{"formula": "GeS2", "sg": "I-42d", "measured": "GeS2 (phase not stated): band gap 3.4 eV", "xc": "TPSSh", "theoretical Eg [eV]": 3.46}
{"formula": "Ni6MoNb", "sg": "P-6m2", "case": "1:1 superlattice", "xc": "WC", "theoretical Eg [eV]": 0.00}
{"formula": "Eu2HFCl2", "sg": "P-4m2", "case": "1:1 superlattice", "xc": "GGA-PBEsol", "theoretical Eg [eV]": 0.30}
{"formula": "TiGeO4", "sg": "P2_1", "case": "2:2 superlattice", "xc": "WC", "theoretical Eg [eV]": 3.99}
{"formula": "Cu2AlInBr8", "sg": "C2", "case": "1 + 1 superlattice", "xc": "DSH", "theoretical Eg [eV]": 5.08}
{"formula": "Nb3Rh", "sg": "Pm-3n", "measured": "band gap 0 eV (A15, a metal, no gap)", "xc": "HSE", "theoretical Eg [eV]": 0.00}
{"formula": "TaSeS", "sg": "R3m", "case": "2:2 superlattice", "measured": "TaSeS (1T, P-3m1): band gap 0 eV (a metal, no gap)", "xc": "SCAN+rVV10", "theoretical Eg [eV]": 0.00}
{"formula": "Te2Se", "case": "sheet, two layers, turned 180°, Te over Se", "xc": "HSE06+D3", "theoretical Eg [eV]": 0.58}
{"formula": "Ta3Ti3WIr5", "sg": "Cmmm", "case": "2 + 2 superlattice", "xc": "r²SCAN", "theoretical Eg [eV]": 0.00}
{"formula": "SrY2Se4", "sg": "P2/m", "xc": "MS2", "theoretical Eg [eV]": 1.59}
{"formula": "Ni4BC", "sg": "P-3m1", "case": "2:2 superlattice", "xc": "v2-sregTM", "theoretical Eg [eV]": 0.00}
{"formula": "Janus SnSeS", "sg": "P3m1", "case": "1 + 1 superlattice", "measured": "SnSeS (alloy, P-3m1): band gap 1.59 eV (nanostructure, diffuse reflectance)", "xc": "HSE06+D3", "theoretical Eg [eV]": 1.74}
{"formula": "PtIrNb2Si2", "sg": "Pmc2_1", "case": "1:1 superlattice", "xc": "HSE", "theoretical Eg [eV]": 0.00}
{"formula": "BaHOBr", "sg": "P6_3mc", "xc": "PBEsol+D3(BJ)", "theoretical Eg [eV]": 4.39}
{"formula": "MnVFeSi", "sg": "Pmm2", "case": "4 + 4 superlattice", "xc": "GGA-PBEsol", "remark": "doubtful", "theoretical Eg [eV]": 0.00}
{"formula": "AgCuY2O4", "sg": "P-3m1", "case": "2:2 superlattice", "xc": "HSE", "theoretical Eg [eV]": 3.31}
{"formula": "beta-CuCNS", "sg": "P6_3mc", "measured": "band gap 3.6 eV", "xc": "B1WC", "theoretical Eg [eV]": 3.47}
{"formula": "cubic perovskite AlYO3", "xc": "DSH", "theoretical Eg [eV]": 5.40}
{"formula": "NiCoZrHf", "sg": "Amm2", "xc": "HSE", "theoretical Eg [eV]": 0.00}
{"formula": "CdAgCuAuSc4", "sg": "R-3m", "case": "2:2 superlattice", "xc": "r2SCAN+D3(BJ)", "theoretical Eg [eV]": 0.00}
{"formula": "In2Cd2AgNaS6", "sg": "Pc", "case": "2:2 superlattice", "xc": "LAK", "theoretical Eg [eV]": 1.38}
{"formula": "EuFCl", "sg": "P4/nmm", "xc": "HSEsol", "theoretical Eg [eV]": 2.47}
{"formula": "AgRu4MoNbTi", "sg": "P4mm", "case": "2:2 superlattice", "xc": "DFT-LDA", "theoretical Eg [eV]": 0.00}
{"formula": "cubic ZnSe", "measured": "band gap 2.7 eV (zincblende, 298 K)", "xc": "BLYP", "theoretical Eg [eV]": 0.93}
{"formula": "W3Mo3Si2", "sg": "R-3", "case": "2:2 superlattice", "xc": "r2SCAN+D3(BJ)-ATM+SOC", "theoretical Eg [eV]": 0.00}
{"formula": "hexagonal Ce2O3", "measured": "band gap 2.4 eV (optical measurement)", "xc": "TM", "theoretical Eg [eV]": 0.00}
{"formula": "YRuPd", "sg": "Imma", "xc": "HLE17", "theoretical Eg [eV]": 0.00}
{"formula": "CaLaGa4", "sg": "F-43m", "xc": "GGA-PBEsol", "theoretical Eg [eV]": 0.00}
{"formula": "Sc2TeSe", "sg": "R3m", "xc": "HSE", "theoretical Eg [eV]": 0.00}
{"formula": "Pt3Ni3Mo2", "sg": "R-3m", "case": "1:1 superlattice", "xc": "HSE", "theoretical Eg [eV]": 0.00}
{"formula": "GaAlSc2N4", "sg": "Pm", "case": "3:3 superlattice", "xc": "HSE", "theoretical Eg [eV]": 3.82}
{"formula": "MnCaO2", "sg": "P4/mmm", "case": "1:1 superlattice", "xc": "PBEsol+DMFT", "remark": "not the ground state", "theoretical Eg [eV]": 3.48}